Compound & Symmetry & System & Method & Result & measured \\
\hline
Ag4 Sb2 Sr1 & R-3m & - & HSE06 & calculated electronic band gap 0.00 eV & - \\
hexagonal Rb3Bi & P6_3/mmc & - & r²SCAN+rVV10 & electron DOS mass 0.11 m_e; smallest principal value of the conduction-band effective mass tensor 0.08 m_e; largest principal value of the conduction-band effective mass tensor 0.14 m_e; vertical energy gap from the conduction band edge to the next band up 2.16 eV; DOS effective mass md* for holes 6.83 m_e; hole effective mass in the lightest direction 2.47 m_e & - \\
N1 Sr2 Tl2 & Pmmn & - & rev-vdW-DF2 & mass density 7.53 g cm⁻³; E_hull (compound itself excluded from the hull) 4 meV/atom; Fermi-level density of states 0.25 per eV per atom & - \\
Au7 Cd6 Ta3 & P4/mmm & treated as non-magnetic & r²SCAN+rVV10 & volume 18.3 A^3/atom & - \\
Sn3 Sr5 & I4/mcm & - & r²SCAN+rVV10 & spin polarization P of the electric current (P < 0 for minority spin) 0.0 %; rms Fermi velocity 1.85 10⁵ m/s; minimum plasma frequency over all directions 0.54 eV; bulk resistivity times mean free path, ρ0λ 245.3 10⁻¹⁶ Ω m²; product of bulk resistivity and mean free path along the most favourable axis 202.0 10⁻¹⁶ Ω m²; ρλ figure of merit along the least favorable axis 430.1 10⁻¹⁶ Ω m² & - \\
BaMn2Ge2O7 & Cmcm & - & r2SCAN & net spin moment 0.00 μB/atom & - \\
I1 K1 O3 & Pna2_1 & - & r²SCAN, for one domain at 0 K & magnitude of the longitudinal piezoelectric coefficient d33 along c 22.4 pC/N & - \\
MgSb2I2 & R-3m & - & HSE06 & calculated electronic band gap 1.78 eV & - \\
VBe4C3 & P63/mmc & - & LDA & TD-DFT optical penetration depth δp at λ = 30.4 nm 33.2 nm; TD-DFT optical penetration depth δp at λ = 58.4 nm 8.3 nm; TDDFT reflectance at 30.4 nm 0.58 %; TDDFT reflectance at 58.4 nm 27.0 % & - \\
Na3CdTcO6 & C2 & - & r2SCAN & mass density 4.32 g cm⁻³; E_hull (compound itself excluded from the hull) 126 meV/atom; cohesive energy of the solid 4.06 eV/atom & - \\
Na1 S2 Zr1 & P6_3/mmc & - & PBE & minimum plasma frequency over all directions 1.40 eV; ωp (maximum over directions) 4.55 eV; rms Fermi velocity 5.30 10⁵ m/s; bulk resistivity times mean free path, ρ0λ 18.4 10⁻¹⁶ Ω m²; product of bulk resistivity and mean free path along the most favourable axis 12.9 10⁻¹⁶ Ω m²; ρλ figure of merit along the least favorable axis 131.9 10⁻¹⁶ Ω m² & - \\
Gd3 H8 Mg1 & Pm-3m & - & r2SCAN & maximum phonon frequency ω_max at the Gamma point (no NAC) 1187 cm-1; wavenumber of the softest optical phonon 116 cm-1; vibrational frequency of hydrogen moving in phase with its own copies 983 cm-1 & - \\
Na3 S4 V1 & P-42_1c & - & r²SCAN+rVV10 & ΔEf -1.22 eV/atom & - \\
Ca1 Hf1 S3 & Pnma & - & r²SCAN with independent particles and HSE06's gap & ε∞ (IPA) 7.22; difference in optical absorption threshold between polarizations 0.09 eV; maximum theoretical power conversion efficiency (PCE) of a solar absorber layer 500 nm thick 12.6 %; α(589 nm) 0.00 per μm & - \\
Ca1 In1 & Pm-3m & - & r2SCAN & width of the hyperbolic energy window 0.00 eV; minimum principal-axis plasma energy ħω_p,min 6.38 eV & - \\
Al1 Au1 Br2 I4 & I4/mcm & - & r²SCAN+rVV10 & ΔEf -0.25 eV/atom & - \\
B2 Ca1 Rh3 & P6/mmm & - & anisotropic Eliashberg theory in r²SCAN & anisotropic Eliashberg Tc (r2SCAN) 0.0 K & - \\
B2 Mn1 Ti2 & P4/mbm & - & r2SCAN & ΔEf -0.75 eV/atom & - \\
Br3 Cu1 H8 N2 & Pnma & - & HSE06 & calculated electronic band gap 3.56 eV & - \\
Br6 Cs2 Mn1 V1 & Fm-3m & - & HSE06 & calculated min. direct gap 3.08 eV; mass density 4.49 g cm⁻³ & - \\
WSeBr4 & Cm & - & r²SCAN+rVV10 & volume 29.8 A^3/atom & - \\
I2 Te2 Th1 & P-1 & - & vdW-DF3-opt2 & net spin moment 0.00 μB/atom & - \\
rock-salt TaC & Fm-3m & - & linear response in r²SCAN & λep (r2SCAN) 0.96 & electron–phonon coupling constant 0.65 (rock salt, powder, by McMillan's formula, specific heat and Tc with McMillan formula) \\
Al1 Br4 Cl4 P1 & P-4m2 & - & r²SCAN+D4 & mass density 2.88 g cm⁻³ & - \\
Ta2NbN5 & Cmcm & - & r2SCAN & volume 12.8 A^3/atom & - \\
Au1 Li2 P1 & C2/c & - & r²SCAN+rVV10 & ΔEf -0.62 eV/atom & - \\
Al2CrO6 & R3m & temperature: 300 & Boltzmann equation in PET-OMat, on a structure that the potential relaxed and DFT didn't & MLIP-BTE fraction of phonon thermal conductivity arising from intermode tunneling at 300 K 6 %; fractional four-phonon scattering rate Γ4/Γ_tot of heat-carrying phonons at 300 K from the Boltzmann transport equation (BTE) using an ML interatomic potential 5 %; phonon MFP at 50% of cumulative κL at 300 K from the Boltzmann transport equation with an MLIP 46.5 nm & - \\
As4 Ca3 In2 & Pnnm & - & r²SCAN+rVV10, averaged at 300 K & average effective mass of holes 0.28 m_e & - \\
Y(NH2)3 & P-1 & - & r²SCAN+D3 & net spin moment 0.00 μB/atom & - \\
SrSnS2 & Pm & - & r2SCAN & effective mass of electrons 0.23 m_e & - \\
Lu1 Mg1 Pd2 & P4/mmm & - & PBEsol & volume 17.6 A^3/atom & - \\
B2 F2 O3 Sn1 & P3 & - & TASK & calculated Eg^dir − Eg (TASK) 0.12 eV & - \\